First-principles data

PBE0 predicts that Sr2SnS3F2 in Pnma, orthorhombic (based on the r2SCAN crystal structure) has a calculated least direct gap of 3.92 eV.
CAM-B3LYP predicts that rock-salt stannous telluride (based on the r2SCAN crystal structure) has a calculated least direct gap of 2.29 eV. In experiments on it, the band gap is 0.18 eV (NaCl type, at L).
SCAN gives alpha-MnS in Fm-3m a calculated least direct gap of 2.11 eV.
HSE06+D3 predicts that tetragonal lanthanum oxide chloride in P4/nmm, tetragonal has a calculated least direct gap of 5.62 eV.
HISS gives Li2EuGeS4 in I-42m, tetragonal (based on the r2SCAN crystal structure) a calculated least direct gap of 2.85 eV.
QSGW with the vertex predicts that SnGeS3 in P21/c, monoclinic (at the r2SCAN+rVV10 geometry) has a calculated least direct gap of 2.85 eV. Experimentally, SnGeS3 (P21/c) has a band gap of 2.23 eV.
G0W0@r2SCAN predicts that gallium(III) antimonide (GaSb) (at the r2SCAN+rVV10 geometry) has a calculated least direct gap of 0.92 eV. Experiment gives it a band gap of 0.73 eV (zincblende, 300 K).
HSE06 with spin-orbit coupling predicts that zircon-type yttrium orthoarsenate in I41/amd, tetragonal (based on the r2SCAN crystal structure) has a calculated least direct gap of 6.11 eV.
rev-vdW-DF2 gives rock-salt lead monoselenide in Fm-3m, cubic a calculated least direct gap of 0.33 eV. Experimentally, PbSe (Fm-3m) has a smallest direct gap of 0.29 eV (rocksalt, 300 K, direct).
HSE06 predicts that pyrite-type nickel diselenide in Pa-3, cubic has a calculated least direct gap of 1.90 eV.
G0W0@HSE06 gives CsSbSe2 in P21/c (on the r2SCAN+rVV10 structure) a calculated least direct gap of 2.77 eV.
HSE06 gives russellite bismuth tungsten oxide a calculated least direct gap of 3.55 eV.